Calculated properties

Task: estimate the PBEsol+DMFT result for hexagonal Hf3Ti3CoSeS (P-6) (biaxially strained by +1.6% in the (0001) plane).
Answer: theoretical band gap 0.0 eV

Q: What does Hartree-Fock give for triclinic Pd2TeSeS2 (P1) (P1 configuration, 56% heteroatomic pairs) (remark: doubtful: it includes the strain energy of another functional's geometry)?
A: The energy relative to the P21 order is 11.50 meV/atom.

Q: What does LDA give for cubic AlYAg2 (Fm-3m)?
A: The formation energy is -0.4 eV per atom.

Task: estimate the r²SCAN result for rhombohedral Co2Pd2Ni3 (R3m).
Answer: density of states within about 0.2 eV of the Fermi level 1.076 states/eV per atom, spin polarisation near the Fermi level -70.29 % and largest spin moment on one atom 2.024 μB

Q: What does PET-MAD-S 1.6 (machine-learned potential) give for tetragonal Ir4HgGa3 (P4/mmm)?
A: The volume is 15 Å³ per atom.

Task: estimate the rVV10 result for C2N4O4S3 (C2/c) (-2% biaxial strain in the (001) plane).
Answer: theoretical band gap 1.5 eV

Q: What does r²SCAN give for triclinic Cs2CaSnO4 (P-1) (ordered, space group P-1)?
A: The electron effective mass is 0.38 electron masses.

Q: What does CAM-B3LYP give for trigonal Ga2Al4As3Sb3 (P3m1)?
A: The theoretical smallest direct gap is 2.992 eV and the median energy of the optical transitions is 7.033 eV.

Q: What does r2SCAN+rVV10 give for triclinic C6H6Cl6FeO9Ru2 (P-1) (P = 1.5 GPa)?
A: The volume is 14 Å³ per atom.
In the lab, C6H6Cl6FeO9Ru2 (P-1) at ambient pressure shows a volume of 16.04 Å³/atom (120 K, diffraction).

Task: estimate the GGA-PBEsol result for trigonal ZnS (P3m1).
Answer: volume 19 Å³ per atom
Experiment gives ZnS (4-layer polytype, P63mc) a volume of 19.81 Å³/atom (diffraction).

Q: What does MVS give for tetragonal CuAuAl2Te4 (I-4) (P = 2 GPa)?
A: The hole mass (harmonic mean over directions) is 0.438 m_e.

Q: What does LDA give for hexagonal CuCNTe (P6_3mc)?
A: The elastic constant C13 is 30.34 GPa, the elastic constant C33 is 165.7 GPa, the elastic constant C44 is 5.57 GPa, the Poisson's ratio (Hill average) is 0.380, the longitudinal speed of sound in a polycrystal is 3.986 km/s and the transverse speed of sound in a polycrystal is 1.755 km/s.